First-principles data

crystal, space group, case, functional, remark, result, measured
orthorhombic Ag2SO4, Fddd, "(010) surface, 8.5 Å film", DFT (LDA), -, ionization potential 6.34 eV, -
Al4 C5 Hf1 Zr1, R3m, "Vac_Al^× (site 4 of 4), 33-atom supercell, elemental reference states", DFT-PBE, -, formation energy 5.59 eV, -
ordered Cd0.5Zn0.5S(11-20), R3m, d_slab = 8.0 Å, DFT-PBE, -, ionization potential 6.06 eV, -
ZrAsPS6, Pm, -, PET-OMAD-S (machine-learned potential), -, volume 25.4 Å³ per atom, -
B1 lithium chloride(001), -, d_slab = 7.7 Å, r2SCAN+D3(BJ), -, electron affinity 0.64 eV, -
BeZn2SSe2, P3m1, "(11-20) surface, 7.6 Å film", DFT-HSE06, -, electron affinity 2.92 eV, -
GeS, R3m, -, DFT-HSE06, doubtful, calculated band gap 0.86 eV, GeS (phase not stated): band gap = 1.65 eV (direct)
ordered Ge0.75Si0.25, P3m1, "Vac_Ge^× (site 5 of 6), silicon-rich, 32 atoms/cell", MACE-MPA-0 (machine-learned potential), -, formation energy 1.80 eV, -
Ni1 Ru3(110), Pmmm, d_slab = 6.5 Å, DFT-PBEsol, -, mean distance to the nearest neighbour 2.542 Å; distance between the film's outermost nuclei 4.204 Å; shortest distance between two atoms 2.515 Å, -
MgO, -, "(001) film, about 8 Å thick, with Ni for the outermost Mg", DFT-r2SCAN, -, mean distance to the nearest neighbour 2.061 Å; height between the outermost atoms 6.264 Å; distance from a replaced site to the nearest atom of the rest of the film 2.067 Å, -
C1 Ge4 Si5(100), Imm2, d_slab = 3.7 Å, DFT-PBE, doubtful: it includes the strain energy of another functional's geometry, surface energy 0.80 J/m², -
Fe2 Ni1 Pt1, Pmmm, -, EAM (force field), -, bulk modulus 167 GPa, -
TiSn2O6, C222, -, SevenNet-l3i5 (machine-learned potential), -, volume 22.6 Å³ per atom, -
LuCu5, F-43m, "Pt substituting for Cu (6-fold site), 1 in 20", r2SCAN+SOC, -, density of states within about 0.4 eV of the Fermi level 0.442 states/eV per atom, -
orthorhombic tin(II) fluoride(001), -, d_slab = 8.2 Å, DFT-PBEsol, -, ionization potential 5.78 eV, -
Mo1 Rh1, R-3m, "Rh_Mo^×, biaxially strained by -1% in the (0001) plane ({111} in cubic notation), cell of 32 atoms, molybdenum-rich conditions", DFT-PBEsol, -, formation energy -0.41 eV, -
Al5 Ni2, P63/mmc, "Vac_Al^× (next to 6 Al and 6 Ni), supercell of 28 atoms", DFT-r2SCAN, -, mean outward shift of the defect site's first shell of neighbours -0.058 Å; largest shift of a host atom 0.174 Å, -
C3 Ge1 Si4, P-43m, -, revTPSS, doubtful: it includes the strain energy of another functional's geometry, energy of mixing from SiC and SiGe in the F-43m structure 410.4 meV/atom, -
Mg8 N1 O7, P4/mmm, distant pair, DFT-r2SCAN, -, net spin moment of the cell 2 μB; largest spin moment on one atom 0.514 μB; interaction energy of the pair (negative for attraction) -0.406 eV, -
hexagonal lithium iodate(10-10), -, d_slab = 9.4 Å, WC, doubtful: it includes the strain energy of another functional's geometry, surface energy 0.61 J/m², -
In2 O5 P1, P-1, -, DFT-PBE, -, lattice constant a 5.330 Å; lattice constant b 6.456 Å; lattice constant c 6.972 Å; density 5.385 g/cm³; mean distance to the nearest neighbour 1.786 Å; mean distance from P to its 4 nearest neighbours 1.558 Å, "a = 5.22, b = 6.322, c = 6.789 Å (crystal structure determination, on the paper's own axes)"
Al3 Ge1 Pd2 Pt2, P1, -, DFT-PBE, doubtful: it includes the strain energy of another functional's geometry, formation energy -0.81 eV per atom, -
KBe2BO3F2, R32, "neutral K vacancy, 36-atom cell", DFT-PBEsol, -, net spin moment of the cell 0.996 μB; largest spin moment on one atom 0.105 μB, -
ordered HfSe0.25S1.75, P3m1, -, PBE+D3(BJ), -, bulk modulus 38 GPa, -